YTiSi (P4/nmm, #129), neutral H interstitial, 24-atom cell by r²SCAN (remark: doubtful) => cell spin magnetic moment 4.594 μB
Ag2PdSn (Pmmn, #59), (100)-oriented surface, 9.2 Å film by GGA-PBE (remark: doubtful: it includes the strain energy of another functional's geometry) => specific surface energy 0.6 J/m2
fluorite CdF2 (Fm-3m), (111) surface, 19.0 Å film by GGA-PBE => ⟨dNN⟩ 2.379 Å, slab thickness between the outermost nuclei 17.52 Å, shortest interatomic contact 2.378 Å
TiAl3O6 (R3) by SevenNet-0 (machine-learned potential) => mean atomic volume 9 Å³ per atom
WMoO6 (Pm) by rVV10 => mean interlayer d-spacing 7.091 Å
TiNb7N8 (Pmm2), neutral N vacancy (site 3 of 4), 32-atom cell, from the pure elements by GGA-PBEsol => defect formation enthalpy ΔHf 3.1 eV
BaSrZr2O6 (Cmmm, #65) by GGA-PBE => enthalpy of formation -3.3 eV per atom
Fe2CoNi (Pmmm, #47) by MACE-MPA-0 (machine-learned potential) => modulus of rigidity (Hill average) 50.43 GPa, polycrystalline Young's modulus (Hill) 135.8 GPa
Ba2AlAs, (010) surface slab, about 8 Å thick (on the ordered crystal's own axes), with Ga for the outermost Al by GGA-PBE => DOS within ~0.2 eV of EF 0.988 states/eV per atom
MoRuAl4 (Cmmm, #65) by PET-OMAD-S (machine-learned potential) => min. optical phonon freq. at Γ (imag. as negative) 60.17 1/cm
InBP2 (R3m, #160) by r2SCAN+rVV10 => DOS within ~0.4 eV of EF 0.052 states/eV per atom
Tl (P6_3/mmc, #194), (0001)-oriented surface, 13.9 Å film by GGA-PBEsol (remark: doubtful: it includes the strain energy of another functional's geometry) => specific surface energy 0.4 J/m2 [experimental value: Tl (phase not stated): mean surface energy 0.56 J/m² (553 K)]
CoNiSi4 (P4/mmm, #123), neutral vacant Co site, 24-atom cell by GGA-PBEsol => DOS within ~0.4 eV of EF 0.230 states/eV per atom
ε-In2S3 by GGA-PBE => mean atomic volume 23 Å³ per atom [experimental value: volume 21.83 Å³/atom (diffraction)]
CoCuAl2 (Pmn2_1, #31), (010)-oriented surface, 9.4 Å film by GGA-PBEsol => ⟨dNN⟩ 2.473 Å, slab thickness between the outermost nuclei 8.336 Å, shortest interatomic contact 2.439 Å
GaNbSi2 (P21), (001) surface, 10.0 Å film by GGA-PBEsol => work function φ 4.4 eV